According to r2SCAN, As2Pd [Pa-3] has a volume per atom of 18.3 Å³/atom. As measured, As2Pd (Pa-3) has a volume of 17.87 Å³/atom (diffraction).
At the PBEsol level, the (100) surface of VNbO4 [Imm2] (3.9 Å film) shows a maximum atom-resolved spin moment of 1.109 μB.
According to LDA, LaNiSi [I41md] has a cell length a of 4.113 Å and a c lattice constant of 13.63 Å. When it is measured, a = 4.18, c = 14.078 Å (powder XRD).
At the LDA level, the Ge2Si3Sn (11-20) surface [P3m1] (4.1 Å film, hydrogen-capped) shows a CBM depth below vacuum of 2.92 eV.
At the r2SCAN+SOC level, a neutral W-on-Ta antisite (next to 4 Mo, 6 Ta and 4 W) in Ta3WMo2 [Amm2] (24-atom cell) shows a near-Fermi-level density of states (DOS, window half-width ≈ 0.4 eV) of 0.625 states/eV per atom.
According to r2SCAN, the Al3AsP2 (010) surface [Imm2] (11.8 Å film) has an ionisation energy of 5.74 eV.
At the r2SCAN level, a neutral vacant sulfur site (4-fold site) in a sheet of S3Ti (32-atom cell) shows a height difference Δz between the highest and lowest atoms of 5.758 Å, an average displacement of first-nearest-neighbor atoms away from the defect site of 0.136 Å and a displacement d_max of the most displaced host atom of 0.157 Å.
At the PBE level, PbGeSi4C4Sn2 [Cm] (remark: doubtful: it includes the strain energy of another functional's geometry) shows a mixing enthalpy with respect to Cm GeSi2C2Sn and Cm PbSi2C2Sn of -0.183 meV/atom.
According to PBEsol, the (110) surface of VTaC2 [P4/mmm] (6.5 Å film) (remark: doubtful: it includes the strain energy of another functional's geometry) has a surface energy per unit area of 1.71 J m-2.
According to TPSS, an antimony-for-phosphorus substitution in filled skutterudite LaOs4P12 (1 in 24) (remark: doubtful: it includes the strain energy of another functional's geometry) has an energy of substitution of 1.41 eV.
According to LDA (VWN), the L12 FePd3 (111) surface (6.7 Å film) has a computed band-gap energy of 0.00 eV. Experiment gives bulk FePd3 (Pm-3m) a band gap of 0 eV (a metal, no gap).
According to HSE06@PBE, GaO4TlZn [R3m] has a computed widest DOS gap near the Fermi level EF of 1.784 eV and a computed energy gap between occupied and unoccupied states of 1.784 eV.